Computed values

CaSnS2 [P4/mmm], under biaxial strain of +3% in the (001) plane
functional: optB88-vdW
volume: 25.4 Å³/atom

ordered Ba1.25Sr0.75Au [Cm]
functional: GGA-PBEsol
formation energy: -0.47 eV/atom

ordered Sc0.5Al0.5N [P-4m2], +2% (110) biaxial strain, out-of-plane dimension fixed
functional: HSE06
calculated smallest direct gap: 4.196 eV

rock-salt titanium(III) nitride [Fm-3m], under biaxial strain of +1.2% in the (111) plane
functional: GFN1-xTB (tight binding)
energy relative to the unstrained cell: 3.596 meV/atom
mean in-plane stress, positive in tension: 4.491 GPa

ordered Ge0.5Si0.5C [R3m], at 5 gigapascals
functional: PET-OMat-S (machine-learned potential)
volume: 11.5 Å³/atom

ZnSiN2 (zinc silicon nitride) [R3m], [1-100]–[0001] shear strain: +4.5%
functional: MACE-MPA-0 (machine-learned potential)
energy relative to the unstrained cell: 4.525 meV/atom
shear stress: 2.894 GPa

Zr6IrPd [I4/mmm]
functional: HSE06
calculated band gap: 0.00 eV

RbCd4P2As [R-3m]
functional: PBEsol+D3(BJ)
formation energy: -0.16 eV/atom

Ta2GaSi [R3m]
functional: HSE06
formation energy: -0.03 eV/atom

CsBaCO3F [P-6m2]
functional: r²SCAN
volume: 19.8 Å³/atom

ThTl2F6 [P-62m]
functional: GGA-PBEsol
bulk modulus: 52 GPa

ordered Hg0.2Zn0.8S [I-4]
functional: r²SCAN
lowest optical phonon at the zone centre (negative if imaginary): 55.35 cm⁻¹
mean electronic relative permittivity: 5.964
long-wavelength refractive index (mean over directions): 2.442

ScBiAs2O8 [Pnc2]
functional: GGA-PBEsol
static dielectric constant: 26.5

Cd2TiSe2S2 [Fmm2]
functional: r²SCAN
formation energy: -0.95 eV/atom

MgCa2F6 [P-31m], [0001] axis strained by +3%, remaining dimensions unchanged
functional: GLLB-SC
remark: doubtful: the differences between the cells may be largely numerical noise or rounding
calculated band gap: 12.58 eV

HgHfF6 [R-3]
functional: GGA-PBEsol
remark: doubtful
volume: 18.5 Å³/atom

K2Li4BiSb [Pmm2]
functional: PBEsol+D3(BJ)
remark: doubtful: it relaxed to a cell whose proportions differ from the given one's by over 8%
calculated smallest direct gap: 0.855 eV

SnTe (stannous telluride) [P63/mmc]
functional: GGA-PBEsol
lowest optical phonon at the zone centre (negative if imaginary): -27.70 cm⁻¹

ScPdAg4 [F-43m]
functional: GGA-PBEsol
bulk modulus: 120 GPa

MoTi [Pm-3m]
functional: GGA-PBEsol
calculated band gap: 0.00 eV

Hf2RhAu3 [P4mm]
functional: SevenNet-0 (machine-learned potential)
elastic constant C44: 34.69 GPa
Poisson's ratio (Hill average): 0.429

L10 CoPt [P4/mmm], +1% [001] uniaxial strain
functional: r²SCAN
lattice constant a: 2.666 Å
lattice constant c: 3.768 Å
density: 15.75 g/cm³
mean distance to the nearest neighbour: 2.665 Å
shortest distance from Pt to its first shell of neighbours: 2.665 Å
longest distance from Pt to its first shell of neighbours: 2.666 Å
measured: unstrained CoPt (P4/mmm): a = 2.691, c = 3.684 Å (diffraction); unstrained CoPt (phase not stated): density 15.74 g/cm³ (annealed, partially ordered)

C2N2 (oxalonitrile) [Pbca], at 1 gigapascals
functional: rVV10
lowest optical phonon at the zone centre (negative if imaginary): 55.57 cm⁻¹

27R-carborundum, [0001] axis strained by +2%, remaining dimensions unchanged
functional: LDA
calculated smallest direct gap: 3.123 eV
measured: unstrained SiC (3C, F-43m): smallest direct gap 6.0 eV (298 K)

Mn3Pd2PtNi6 [C2/m]
functional: r²SCAN+rVV10
formation energy: -0.28 eV/atom

AgAuAl2O4 [P-6m2], +3% [0001] uniaxial strain
functional: PBEsol+D3
volume: 11.2 Å³/atom

Ti3Mo5 [Cmmm]
functional: LDA
density of states within about 0.2 eV of the Fermi level: 1.255 states/eV per atom

α-wolfram, +1% [111] uniaxial strain
functional: optB86b-vdW
volume: 15.9 Å³/atom
measured: unstrained W (Im-3m): volume 15.85 Å³/atom (diffraction)

Nb2Ta3V [R-3m]
functional: r²SCAN+D3(BJ)-ATM
density of states within about 0.4 eV of the Fermi level: 1.144 states/eV per atom
energy of mixing from NbV2 and NbTa2 in the Fd-3m structure: 1.046 meV/atom

ordered In0.75Ga0.25P [P-4m2]
functional: PET-OMAD-S (machine-learned potential)
remark: without LO-TO splitting
highest zone-center phonon frequency: 337 cm-1

TiNbC2 [Pmm2]
functional: r²SCAN
lowest optical phonon at the zone centre (negative if imaginary): -74.12 cm⁻¹

In3AlGaSb5 [Cm]
functional: BEEF-vdW
formation energy: -0.12 eV/atom